Simulation summary

AgCuS4 (space group P21/c) was studied in DFT-PBE, where its D_calc equals 4.54 g/cm3, its energy above the lowest-energy combination of other phases equals 48 meV/atom, its cohesion energy equals 3.08 eV/atom and its D(EF) equals 0.51 per eV per atom. LuCo2Sn (space group Fm-3m) (double counting: fixed, kelvin: 600) was studied in PBEsol+DMFT at 600 K with a fixed double counting, where its minimum of the magnetic-ion character at the VBM and at the CBM (DMFT, 0 if gapless or if the gap is set by a wide band) equals 0.0 % and its site-averaged persistent magnetic moment μ_Co in DMFT equals 0.6 μ_B. Within r2SCAN+rVV10, UNCl (space group R-3m) (remark: the magnetic order is undecided) is found to have a largest local moment of 1.58 μ_B, a net magnetization of 0.39 T and an energy by which FM order is favored over the best competing order of 0.0 meV per magnetic atom. Within DFT-r2SCAN, ZrMn2FeIr4 (space group I4/mmm) is found to have a net magnetization of 0.55 μB per atom. NiOs2Ir2 (space group I4/mmm) was studied in DFT-r2SCAN (remark: the magnetic order is undecided), where its largest local moment equals 0.57 μ_B, its net magnetization equals 0.00 T, its Fermi-level spin polarization magnitude equals 0.0 % and its energy by which FM order is favored over the best competing order equals -2 meV per magnetic atom. Within DFT-PBE, SrCa3Se4 (space group P3m1) is found to have a formation energy of -1.96 eV/atom. cesium magnesium phosphate (CsMgPO4) (space group Pnma) was studied in DFT-r2SCAN, where its average volume per atom equals 17.1 Å^3/atom. Measurements on CsMgPO4 (Pnma) find a volume of 17.02 Å³/atom (293 K, diffraction). BaPb2O3 (space group Cm) was studied in r2SCAN+rVV10, where its D_calc equals 8.60 g/cm3 and its cohesion energy equals 4.54 eV/atom. Be4In5Ir3S16 (space group P-1) was studied in DFT-HSE06, where its net magnetization equals 0.00 μB per atom. Within DFT-HSE06, magnesium sulfate (MgSO4) (space group I-4) is found to have a calculated direct gap Eg^dir of 7.39 eV, a D_calc of 1.88 g/cm3 and an energy above the lowest-energy combination of other phases of 13 meV/atom. In the lab, MgSO4 (Cmcm) shows a density of 2.93 g/cm³. Within DFT-r2SCAN, Cs2NaAlSb2 (space group Ibam) is found to have a calculated direct gap Eg^dir of 1.62 eV. Ag2BaO2 (space group I41/amd) was studied in DFT-HSE06, where its calculated direct gap Eg^dir equals 3.09 eV, its D_calc equals 6.79 g/cm3 and its energy above the lowest-energy combination of other phases equals 14 meV/atom. Within DFT-r2SCAN, ScMnSb (space group P-62m) is found to have a D_calc of 6.10 g/cm3, an energy above the lowest-energy combination of other phases of 77 meV/atom, a cohesion energy of 3.94 eV/atom and a D(EF) of 0.41 per eV per atom. TiWN2 (space group P63/mmc) was studied in DFT-r2SCAN, where its net magnetization equals 0.00 μB per atom. Within DFT-HSE06, AgYTe2 (space group R-3m) is found to have a net magnetization of 0.00 μB per atom. Li2B4O7 (space group C2) was studied in DFT-PBE, where its D_calc equals 2.91 g/cm3, its energy above the lowest-energy combination of other phases equals 83 meV/atom and its cohesion energy equals 6.19 eV/atom. In the lab, Li2B4O7 (I41cd) shows a density of 2.45 g/cm³ (single crystal). Within DFT-r2SCAN, Cs3CuC4 (space group R-3m) is found to have a net magnetization of 0.00 μB per atom. Within DFT-r2SCAN, Sr2CuO3 (space group Pmmm) is found to have an average volume per atom of 14.5 Å^3/atom. In experiments on Sr2CuO3 (Immm), the volume is 14.54 Å³/atom (diffraction). LiErO2 (space group I4/mcm) was studied in DFT-r2SCAN, where its D_calc equals 8.56 g/cm3 and its energy above the lowest-energy combination of other phases equals 467 meV/atom. Within r2SCAN+rVV10, Ac2ThSnSe3 (space group Cc) is found to have an average volume per atom of 29.4 Å^3/atom. Within rev-vdW-DF2, SiHF3 (space group R3m) is found to have a D_calc of 1.83 g/cm3 and an energy above the lowest-energy combination of other phases of -9 meV/atom. Within r2SCAN+U, chromium(II) fluoride (CrF2) (space group Immm) is found to have a calculated band gap of 2.63 eV. Within DFT-r2SCAN, Zr2Nb3Si4 (space group Pnma) is found to have an average volume per atom of 16.7 Å^3/atom. TiVO(PO4) (space group C2/c) was studied in DFT-r2SCAN, where its D_calc equals 3.81 g/cm3, its energy above the lowest-energy combination of other phases equals 56 meV/atom and its cohesion energy equals 6.06 eV/atom.